DFT-r2SCAN predicts that Hf2Zr2O in No. 64 has a density of 9.86 g/cm³, an energy above competing phases of 15 meV/atom, a cohesive energy of 6.59 eV/atom and a states at Fermi level of 0.47 per eV per atom. DFT-r2SCAN gives Mg8Sn in No. 63 a volume of 22.6 Å³ per atom. r2SCAN+rVV10 gives Te2O3F2 (001) in No. 2 a surface energy of 0.30 J/m². the study of doping limits (r2SCAN, against HSE06's band edges) gives cuspidine-type La4Ga2O9 a n-type doping limit below the conduction-band bottom of 1.12 eV and a p-type doping limit above the valence-band top of 1.21 eV. DFT-r2SCAN predicts that Cs2ZnTe2 in No. 72 has a net moment of 0.00 μB per atom. DFT-r2SCAN gives Zr3Zn3C in Fd-3m an energy of formation of -0.56 eV per atom. DFT-r2SCAN predicts that ZnMnSn2O6 (0001) in No. 146 has a surface energy of 0.63 J/m². DFT-r2SCAN predicts that MnFe3Ni6 in P21/m has a largest atomic moment of 3.54 μB, a magnetisation of 1.72 T, a size of the spin polarisation at Fermi level of 47 % and a lead of parallel spins over the best other order of 30 meV per magnetic atom. DFT-r2SCAN predicts that FeNiSb4 in No. 14 has a largest atomic moment of 1.53 μB, a magnetisation of 0.00 T, a size of the spin polarisation at Fermi level of 0.00 % and a lead of parallel spins over the best other order of -64 meV per magnetic atom. DFT-r2SCAN gives Cu2MgIn2S5 (150) in No. 21 a surface energy of 0.60 J/m². r2SCAN+rVV10 gives Ba3Nb2O7 in No. 139 a net moment of 0.00 μB per atom. DFT-r2SCAN predicts that MgTi2Ir3 in P-3m1 has a volume of 14.8 Å³ per atom. DFT-HSE06 gives BaIrAs in No. 198 a calculated band gap of 0.00 eV. DFT-PBEsol gives Ti4Co4Ge7 in No. 139 a shear modulus of 105 GPa and a Young's modulus of 262 GPa. r2SCAN+U gives LaCuO3 in No. 62 a largest atomic moment of 0.80 μB, a magnetisation of 0.00 T and a lead of parallel spins over the best other order of -184.8 meV per magnetic atom. band alignment in G0W0 (on r2SCAN's bands) predicts that BaLu2Te4 (100) in No. 62 has an ionisation energy by G0W0 of 4.94 eV and an electron affinity by G0W0 at the most stable face of 3.14 eV. DFT-r2SCAN gives ScAsS in No. 129 a density of 4.62 g/cm³, an energy above competing phases of 59 meV/atom, a cohesive energy of 4.80 eV/atom and a states at Fermi level of 0.08 per eV per atom. r2SCAN+rVV10 gives Sc2PbP in No. 166 a shear modulus of 42 GPa and a Young's modulus of 108 GPa. DFT-r2SCAN gives MnFeB2 in No. 38 an energy of formation of -0.39 eV per atom. r2SCAN+rVV10 gives shannonite dilead oxycarbonate a volume of 15.1 Å³ per atom. Measurements on it find a volume of 15.43 Å³/atom (diffraction). r2SCAN+rVV10 predicts that Bi2O2(SO3) in No. 7 has a volume of 15.4 Å³ per atom. DFT-r2SCAN gives the (10-17) surface of ScAl2CON in R-3m (remark: may be polar) a surface energy of 2.09 J/m². HSE06+D3 predicts that zinc-blende ZnSe in F-43m has a calculated band gap of 2.53 eV. In the lab, ZnSe (F-43m) shows a band gap of 2.7 eV (p-type). DFT-r2SCAN predicts that RuGe63 in No. 215 has a density of 5.33 g/cm³, an energy above competing phases of 30 meV/atom and a cohesive energy of 3.90 eV/atom.